## Ru2SrBGe2 (P4/mmm)
PET-OMAD-S (machine-learned potential) results
frequency of the lowest Γ-point optical mode (negative values denote imaginary frequencies): 119.3 1/cm

## Ca2SrTe3 (P-3m1)
HSE12 results
computed Eg^dir: 3.651 eV

## Ba2AgCuBi2 (P-6m2)
DFT (r2SCAN) results
remark: without LO-TO splitting
ω_max(Γ): 141 1/cm

## AlGaS2Se (Cm)
SG4 results
E_form: -0.74 eV/atom

## GaSb (R-3m), uniaxial strain ε = +2% along [0001]
DFT (PBEsol) results
electronic density of states near the Fermi level (within about 0.2 eV): 0.062 states/eV per atom
strain energy: 3.154 meV/atom
uniaxial stress (+ tensile, − compressive): 1.743 GPa

## AgCu (Pmmn)
DFT (LDA) results
E_form: 0.12 eV/atom

## Ge3Si (P3m1), +1% (0001) biaxial strain
PET-OMat-S (machine-learned potential) results
volume per atom: 23.3 Å3/atom

## ZnAl2O4 spinel (Fd-3m), -2.25% uniaxial strain along [110]
PET-OMAD-S (machine-learned potential) results
volume per atom: 9.4 Å3/atom
measured: unstrained ZnAl2O4 (Fd-3m): volume 9.46 Å³/atom (diffraction)

## Cd3Nb2O8 (C2/m)
mTASK results
computed Eg^dir: 5.219 eV

## AlIn3SbP3 (Pmm2)
PET-OMAD-S (machine-learned potential) results
frequency of the lowest Γ-point optical mode (negative values denote imaginary frequencies): 57.94 1/cm

## In3PtRh2Mg3 (P-62m)
DFT (LDA) results
volume per atom: 16.9 Å3/atom

## AuRb2As (Cmcm)
DFT (LDA) results
effective mass of electrons: 0.27 m_e